Simulation summary

crystal & symmetry & system & measured & functional & remark & result \\
\hline
Fe$_3$SO$_6$ & R3, no. 146 & - & - & LDA & - & atomic volume 11 A^3/atom \\
L10 CoPd & - & spins alternating (110) planes & - & PBEsol & doubtful: it includes the strain energy of another functional's geometry & relative energy (reference: run with ferromagnetic initial moments) 297.2 meV per Co atom \\
NiPb$_3$P$_4$ & I$\bar{4}$2m, no. 121 & - & - & PBEsol & - & atomic volume 25 A^3/atom \\
niobia (Nb$_2$O$_5$) & Pmmn, no. 59 & - & Nb2O5 (phase not stated): formation enthalpy -455.2 kcal/mol (298 K, combustion calorimetry) & revTPSS & doubtful: it includes the strain energy of another functional's geometry & ΔE$_f$ -2.6 eV per atom \\
Sr$_2$FeI$_6$ & Fm$\bar{3}$m, no. 225 & - & - & LDA & - & a 10.44 Å; mass per unit volume 5.792 g/cm³; average nearest-neighbor distance 2.795 Å \\
lanthanum niobate (LaNbO$_4$) & I4$_1$/a, no. 88 & at 9 GPa & LaNbO4 (monoclinic fergusonite, C2/c) at ambient pressure: band gap 4.35 eV (powder, UV-vis diffuse reflectance) & r²SCANh & doubtful: the step to a band edge, which was taken from another method's bands, may not hold here & calculated band gap 5.5 eV \\
MgZnO2 & Pmc21 & +2% uniaxial strain along [100] & - & PBEsol & - & atomic volume 12 A^3/atom \\
YBaCuFeO$_5$ & P4mm, no. 99 & -1.5% uniaxial strain along [001] & - & MACE-MPA-0 (machine-learned potential) & doubtful: it relaxed to a cell whose proportions differ from the given one's by over 8% & atomic volume 14 A^3/atom \\
NaGeNO & Pca2$_1$, no. 29 & +1.5% shear strain between [001] and [010] & - & HSEsol & - & calculated band gap 4.4 eV \\
VCo$_2$NiSi$_2$ & Pmc2$_1$, no. 26 & +2.4% biaxial strain in the (001) plane, other dimensions held & - & LDA & - & DOS near E$_F$ (about ±0.4 eV) 0.997 states/eV per atom; spin polarisation near the Fermi level 13.51 %; largest on-site spin moment 1.118 Bohr magnetons \\
TaNb3C4 & R-3m & - & - & MACE-MPA-0 (machine-learned potential) & - & second-order elastic constant C$_{44}$ 219.5 GPa; Poisson's ratio ν$_H$ in the Hill approximation 0.271; longitudinal sound velocity v$_l$ (polycrystalline) 8.013 km/s; speed of sound (shear waves, polycrystal) 4.493 km/s; Debye temperature from elastic constants 662.0 K \\
cubic Ag2O & Pn-3m & - & - & revPBE & - & second-order elastic constant C$_{11}$ 72.73 GPa; second-order elastic constant C$_{12}$ 67.01 GPa; second-order elastic constant C$_{44}$ -1.30 GPa \\
Sn$_3$TiS$_4$Se$_4$ & P$\bar{3}$m1, no. 164 & - & - & r²SCAN+D3(BJ) & - & atomic volume 24 A^3/atom \\
NaSb$_2$NbO$_6$ & P4mm, no. 99 & - & - & PBE+D3(BJ) & - & m$_e$* 0.58 m_e \\
Co2P & Pnma & - & volume 10.92 Å³/atom (diffraction) & PET-OMat-S (machine-learned potential) & - & atomic volume 11 A^3/atom \\
manganese(II) titanate-II & - & at 8 GPa & MnTiO3 (R-3) at ambient pressure: volume 10.89 Å³/atom (diffraction) & r2SCAN & - & atomic volume 10 A^3/atom \\
indium bismuthide (InBi) & P4/nmm, no. 129 & - & a = 5.015, c = 4.78 Å & PBEsol & - & a 4.884 Å; lattice parameter c 4.910 Å; mass per unit volume 9.179 g/cm³; average nearest-neighbor distance 3.113 Å; closest interatomic contact involving bismuth 3.113 Å \\
Pb$_9$Si$_7$ & Cm, no. 8 & on the lattice of Sn9Si7 & - & r2SCAN & - & DOS near E$_F$ (about ±0.4 eV) 0.435 states/eV per atom \\
Sr$_2$LaTaAs$_4$ & C2/m, no. 12 & - & - & PBEsol & - & DOS near E$_F$ (about ±0.2 eV) 0.212 states/eV per atom \\
PbSi$_5$N$_8$ & I$\bar{4}$, no. 82 & - & - & PET-OMat-S (machine-learned potential) & - & atomic volume 11 A^3/atom \\
AgPd$_2$Sn & R3m, no. 160 & - & - & PBEsol & - & atomic volume 16 A^3/atom \\
HfTa2C3 & C2/m & - & - & PBE & - & a 5.546 Å; b-axis length 9.609 Å; lattice parameter c 5.557 Å; mass per unit volume 13.71 g/cm³; average nearest-neighbor distance 2.252 Å; β (conventional cell) 109.4 ° \\
KBaTiNbO$_6$ & F$\bar{4}$3m, no. 216 & - & - & r2SCAN & - & mass per unit volume 5.371 g/cm³; average nearest-neighbor distance 2.161 Å; a 7.995 Å; average nearest-neighbor distance at the 12-coordinate K site 2.827 Å \\
Fe$_2$S$_2$Se & - & two-dimensional crystal & - & PBEsol & not the ground state & electron work function 5.1 eV \\